TiBa₂Ge₂O₈ in Cmm2, no. 35 was studied in DFT (r2SCAN), where its cohesive energy equals 5.71 eV per atom.
Within LAK, GdNO₅H₂ in P2₁, no. 4 is found to have a spin moment of Gd of 6.94 μB.
B2 AgMg was studied in AM05, where its isotropic shear modulus equals 31.1 GPa, its isotropic Young's modulus equals 81.4 GPa, its isotropic Poisson's ratio equals 0.309, its elastic constant C11 equals 88.1 GPa, its elastic constant C12 equals 62.3 GPa and its elastic constant C13 equals 62.3 GPa. Measurements on it find a C11 of 84 GPa (B2, single crystal, 298 K) and a C12 of 56 GPa (B2, single crystal, 298 K).
ZrSiS in P4/nmm was studied in HSE06+D3, where its Debye temperature equals 608 K.
orthorhombic WBi₂O₆ in Pca2₁, no. 29 was studied in r2SCAN+D4, where its lattice constant a equals 5.447 Å, its lattice constant b equals 16.458 Å and its lattice constant c equals 5.454 Å. Measurements on WBi2O6 (Pca21) find a = 5.441, b = 16.44, c = 5.47 Å (298 K, powder XRD, on the paper's own axes).
eitelite Na₂MgC₂O₆ was studied in LAK, Reuss's bound, as under hydrostatic pressure, where its bulk modulus equals 84 GPa. Experiment gives it a bulk modulus of 71.1 GPa (single crystal, synchrotron single-crystal XRD in a diamond-anvil cell to 13.7 GPa).
OsGe₂ in C2/m, no. 12 was studied in DFT (r2SCAN), where its lattice constant a equals 8.999 Å, its lattice constant b equals 3.114 Å and its cell angle β equals 119.21 degrees.
Within r2SCAN with independent particles and HSE06's gap, where absorption reaches 1 per μm, chalcopyrite CdGeP₂ in I4̄2d, no. 122 (using the r²SCAN-relaxed structure) is found to have a theoretical optical gap of 1.88 eV. In experiments on it, the band gap is 1.72 eV (chalcopyrite).
Within vdW-DF-cx, Nd2Te3 in Pnma is found to have a formation energy of -1.5 eV/atom. Experimentally, Nd2Te3 (phase not stated) has a formation enthalpy of -190 kcal/mol (298 K).
corundum-type Ti2O3 in R-3c was studied in r2SCANh, where its lattice constant a equals 5.157 Å and its lattice constant c equals 13.546 Å. When it is measured, a = 5.149, c = 13.642 Å (corundum, 298 K).
α-NbO₂ was studied in vdW-DF2, where its formation energy equals -2.9 eV/atom. Measurements on NbO2 (I41/a) find a formation enthalpy of -790 kJ/mol.
Within DFT (r2SCAN), hcp Mg (remark: without LO-TO splitting) is found to have a highest zone-center phonon frequency of 264 cm-1. In the lab, it shows a highest zone-centre phonon of 7.23 THz (hcp, 290 K, Γ3+ mode, from force-constant fit to measured phonon data).
Ni₃La₄O₁₀ in Cmce, no. 64 was studied in vdW-DF2, where its theoretical band gap equals 0.0 eV.
Within DFT (LDA), ErSi in Cmcm, no. 63 is found to have a lattice constant a of 4.141 Å, a lattice constant b of 10.223 Å and a lattice constant c of 3.735 Å. When it is measured, a = 4.19, b = 10.35, c = 3.78 Å (diffraction, on the paper's own axes).
spinel Fe₂MnO₄ was studied in r2SCAN+D3 (remark: D3 may have made this false), where its volume equals 11 Å³/atom. Experiment gives it a volume of 10.96 Å³/atom (diffraction).
Within HSE06+D3, D022 Al₃V is found to have a net magnetic moment of 0.0 μB/atom.
Within revPBE+D3, InYBa₂Se₅ in Cmc2₁, no. 36 is found to have a volume of 29 Å³/atom. In experiments on it, the volume is 29.37 Å³/atom (153 K, diffraction).
layered monoclinic GeS₂ (using the r2SCAN-rVV10 relaxed structure) was studied in HISS, where its theoretical least direct gap equals 3.99 eV.
Within MS2, PrFe4P12 in Im-3 is found to have a bulk modulus of 160 GPa.
EuSe₂ in I4/mcm, no. 140 was studied in HSEsol, where its net magnetic moment equals 2.3 μB/atom. When it is measured, the saturation moment per atom is 2.333 μB (tetragonal, single crystal, in a saturating field, 2 K, isothermal magnetisation).
Within DFT-PBE, α-Cd₃P₂ in P4₂/nmc, no. 137 is found to have a volume of 24 Å³/atom. Experiment gives Cd3P2 (Pn-3m) a volume of 22.25 Å³/atom (diffraction).
Within vdW-DF2, C15 Zn₂Hf in Fd3̄m, no. 227 is found to have a net magnetic moment of 0.2 μB/atom.
InTe in Fm-3m was studied in HSE06+D3, where its lattice constant a equals 6.103 Å. In experiments on it, a = 6.177 Å (298 K).
C15 Co₂Hf was studied in HSEsol (remark: in its own antiferromagnetic order), where its net magnetic moment equals 0.0 μB/atom.